Compound & Space group & System & Theory & Remark & Result & measured \\
\hline
YHf$_3$ & No. 221 & (111) slab & r2SCAN & - & work function φ 3.79 eV & - \\
Y$_3$Fe$_2$Ru$_4$ & No. 2 & neutral Fe vacancy defect, Fe-rich regime & r2SCAN+rVV10 & - & E$_{form}$ 1.90 eV & - \\
SbTeS$_5$ & No. 1 & - & derived from HSE06, and from the study of self-trapping (r2SCAN+rVV10, with the carrier's self-interaction removed), with any spin-orbit correction & - & theoretical separation of the self-trapped hole level from the CBM (any SOC correction included in the gap) 1.57 eV & - \\
AgGaTeSe & No. 24 & - & a search for surface states (r2SCAN+rVV10) & may differ on a face or cut of like energy & theoretical extent of unoccupied surface states into the band gap 0.00 eV; theoretical intrusion of filled surface bands into the bulk gap 0.00 eV; theoretical total in-gap energy width of surface states 0.00 eV & - \\
Tb$_2$PbTe & No. 141 & - & r2SCAN+rVV10 & - & atomic volume 29.9 Å^3/atom & - \\
IrSi$_7$O$_{16}$ & No. 5 & - & r2SCAN & - & lowest zone-centre optical mode frequency 34 cm⁻¹ & - \\
Y$_2$Pt$_4$Ga$_3$ & No. 64 & (131) slab & r2SCAN & - & work function φ 4.32 eV & - \\
ilmenite-type lithium niobate & No. 148 & interstitial Al & r2SCAN & with one Li atom pushed out of its site, with the framework broken & Al binding energy (one added atom) 0.67 eV & - \\
Sm3Ru2Ge4 & C2/m & - & r2SCAN & - & bulk modulus 104 GPa & - \\
MgB & Cmcm & - & r2SCAN & - & density 2.38 g cm⁻³; decomposition energy ΔE$_d$ (compound minus competing phases) 134 meV atom⁻¹; energy of cohesion 3.95 eV per atom; electronic DOS g(E$_F$) 0.20 per eV per atom & - \\
epsilon1-copper germanide & No. 59 & (021) slab & PBEsol & - & surface energy σ 1.17 J/m2 & - \\
Rb$_2$LiVO$_4$ & No. 36 & - & r2SCAN & - & atomic volume 16.9 Å^3/atom & volume 17.05 Å³/atom (diffraction) \\